First-principles data

A germanium atom occupying an aluminum lattice site (Ge_Al) in AlY3N in Pm-3m, no. 221 (substituted fraction x = 1/7) was studied in HSE06, where its density of states N(E) averaged over approximately E_F ± 0.4 eV equals 0.359 states/eV per atom.
The (11-20) surface of CdInSbS in R3m (8.8 Å film) was studied in PBEsol, where its E_surf equals 0.30 J/m^2.
The (100) surface of Mg2Ru2Sn in P4/mbm (9.9 Å film) was studied in r2SCAN+SOC (remark: doubtful: it includes the strain energy of another functional's geometry), where its E_surf equals 1.56 J/m^2.
CdZn3S3Se in Cm was studied in PBEsol, where its electron band mass equals 0.14 m₀.
Within rVV10+U, the (100) surface of PrCuSb2 in P4/nmm (4.3 Å film) is found to have a total magnetic moment per atom of 0.53 Bohr magnetons per atom.
A rhodium atom occupying a ruthenium lattice site (Rh_Ru) in 6H-perovskite Ru2LaBa3O9 (substituted fraction x = 1/4) was studied in PBEsol, where its density of states N(E) averaged over approximately E_F ± 0.4 eV equals 0.367 states/eV per atom, its spin polarization P close to the Fermi level equals -31.98 %, its total magnetic moment per cell equals 4.99 μ_B and its largest on-site spin moment equals 0.930 μ_B.
Within HSE06, Ga5P2As3 in Imm2, no. 44 is found to have a calculated band gap of 1.85 eV. Measurements on GaAs0.6P0.4 (alloy, F-43m) find a band gap of 1.91 eV (300 K).
InTeS2 (10-10) in R-3m, no. 166 (10.9-Å-thick slab) was studied in r2SCAN+D3(BJ), where its electron work function equals 5.32 eV.
SnTa8 (100) in I4/mmm, no. 139 (4.9-Å-thick slab) was studied in r2SCAN+SOC, where its density of states N(E) averaged over approximately E_F ± 0.2 eV equals 0.722 states/eV per atom.
Within PBEsol, Ca2FeMoO6 in P21/c is found to have a density of states N(E) averaged over approximately E_F ± 0.4 eV of 0.249 states/eV per atom, a spin polarization P close to the Fermi level of -88.56 % and a largest on-site spin moment of 3.549 μ_B. When Ca2FeMoO6 (P21/c) is measured, the ordered moment is 4 μB (for Fe, neutron diffraction).
Within HSE06, PbTe2 in Pnnm, no. 58 is found to have a calculated minimum vertical band gap of 0.839 eV.
Y2SrBaO5 in Cm, no. 8 was studied in DD-RSH-CAM, where its calculated band gap equals 6.07 eV.
Pd12WV2 in I4/m, no. 87 was studied in r2SCAN, where its formation energy from the elements equals -0.17 eV/atom.
A germanium atom occupying a silicon lattice site (Ge_Si) in Nb2TiSi2 in P4/mbm, no. 127 (substituted fraction x = 1/12) was studied in optB88-vdW, where its density of states N(E) averaged over approximately E_F ± 0.4 eV equals 0.399 states/eV per atom.
SnPbK2As2 in P3m1, no. 156 was studied in r2SCAN+rVV10+SOC, where its harmonic mean of the directional hole effective masses equals 0.280 m₀.
MnYCsBr6 (11-20) in P312, no. 149 (10.5-Å-thick slab) was studied in LDA, where its electron affinity (EA) equals 3.87 eV.
Neutral antisite germanium on the carbon sublattice (Ge_C) in SnSi4C2Ge3 in Cm, no. 8 (30-atom cell, μ_i = μ_i(pure element)) was studied in PBEsol, where its defect formation enthalpy ΔH_f equals -0.43 eV.
Within r2SCAN, the (110) surface of CoPtZn2 in Fm-3m (8.3 Å film) (remark: doubtful) is found to have a spin polarization P close to the Fermi level of -27.62 %.
Within r2SCAN, a neutral hydrogen interstitial (H_i) in Cr3Cu2AsS8 in R-3m, no. 166 (28-atom supercell) is found to have a largest atomic shift in the host crystal of 0.372 angstrom.
Zn2Hg2MgTe5 in I-4m2, no. 119 was studied in HSEsol, where its calculated band gap equals 1.05 eV.
Within PBEsol+DMFT, Ga2Rh2Ge in P-3m1, no. 164 is found to have a maximum PM-phase persistent d-shell moment of 0.039 μ_B and a largest unscreened (instantaneous) d-shell local moment of 1.167 μ_B.
Within r2SCAN, the (10-10) surface of LiRhS2 in P-3m1 (9.3 Å film) is found to have an E_surf of 0.99 J/m^2.
Within PET-MAD-S 1.6 (machine-learned potential), the (100) surface of Cd2ZnSeTe2 in I-4m2 (4.4 Å film) is found to have an E_surf of 0.27 J/m^2.
ZnRu3Si2 (101) in P4/mmm, no. 123 (11.1-Å-thick slab) was studied in r2SCAN, where its mean nearest-neighbour distance equals 2.444 angstrom, its slab thickness d between the centres of the outermost atoms equals 9.812 angstrom and its smallest interatomic separation equals 2.357 angstrom.
A neutral C vacancy in Ta2RhC in R-3m (28-atom cell, from the pure elements) was studied in PBEsol, where its defect formation enthalpy ΔH_f equals 2.46 eV.
The neutral rhodium vacancy (V_Rh) in Pd3RhCa4 in P4/mmm, no. 123 (32-atom cell, μ_i = μ_i(pure element)) was studied in HSE06 (remark: doubtful: it includes the strain energy of another functional's geometry), where its defect formation enthalpy ΔH_f equals 0.58 eV.
A nitrogen atom occupying an oxygen lattice site (N_O) in rutile-type RuO2 (substituted fraction x = 1/16) was studied in rVV10, where its density of states N(E) averaged over approximately E_F ± 0.4 eV equals 0.679 states/eV per atom.
Within PET-OMat-S (machine-learned potential), Tl substituting for Ge in TiRuFeGe in F-43m (1 in 8) is found to have an energy of substitution of 2.76 eV.
CrCs2F6 (110) in Fm-3m, no. 225 (12.6-Å-thick slab) was studied in r2SCAN, where its slab thickness d between the centres of the outermost atoms equals 11.88 angstrom.
A neutral Cu vacancy (next to 9 Cu and 4 Pt) in PtAgCu3 in I4mm (45-atom cell, from the pure elements) was studied in HSE06 (remark: doubtful: it includes the strain energy of another functional's geometry), where its defect formation enthalpy ΔH_f equals 1.04 eV.
Rb2Se5 (010) in C2/m, no. 12 (21.2-Å-thick slab) was studied in revTPSS (remark: doubtful: it includes the strain energy of another functional's geometry), where its E_surf equals 0.20 J/m^2.
Within r2SCAN, neutral antisite vanadium on the scandium sublattice in VScF6 in Fm-3m, no. 225 (32-atom supercell) is found to have a mean outward NN displacement Δr around the defect of -0.014 angstrom and a largest atomic shift in the host crystal of 0.014 angstrom.